DFT results

MnCoSi4 [C2/m] by DFT (r2SCAN) => atomic volume 12.4 Å³/atom
N5 Sc1 Ti4 [I4/m] by DFT (r2SCAN) => atomic volume 9.8 Å³/atom
Li1 Te4 Ti2 [P-3m1] by r2SCAN+rVV10 => atomic volume 25.2 Å³/atom
Cl4 Co3 O5 Si2 [P31m] by r2SCAN+U+rVV10 => atomic volume 14.8 Å³/atom
In3 N1 O3 [R-3m] by DFT (r2SCAN) => atomic volume 13.7 Å³/atom
Ge2 Li3 Sn3 [P6<sub>3</sub>/mcm] by DFT (r2SCAN) => atomic volume 20.0 Å³/atom
Fe3 Ge3 V2 [P-31m] by DFT (r2SCAN) => atomic volume 14.1 Å³/atom
N6 O1 Zr8 [Fm-3m] by DFT (r2SCAN) => atomic volume 12.8 Å³/atom
tetragonal diiron boride by DFT (r2SCAN) => atomic volume 9.2 Å³/atom; vs experiment: volume 9.24 Å³/atom (diffraction)
ilmenite-type zinc metagermanate by DFT (r2SCAN) => atomic volume 9.9 Å³/atom
Ni2 Sb2 Sc1 Y1 [P-4m2] by DFT (r2SCAN) => atomic volume 20.0 Å³/atom
Sr2ZrTi(BO3)4 [R-3] by DFT (r2SCAN) => atomic volume 11.8 Å³/atom
As3 Cl7 [P-1] by rev-vdW-DF2 => atomic volume 31.1 Å³/atom
Ca1 O5 Ti2 [Cmcm] by HSEsol => atomic volume 11.4 Å³/atom
Sn2TaMoO6 [Fm-3m] by r2SCAN+U => atomic volume 13.3 Å³/atom
Na1 Sc1 Si1 [P4/nmm] by DFT (r2SCAN) => atomic volume 26.1 Å³/atom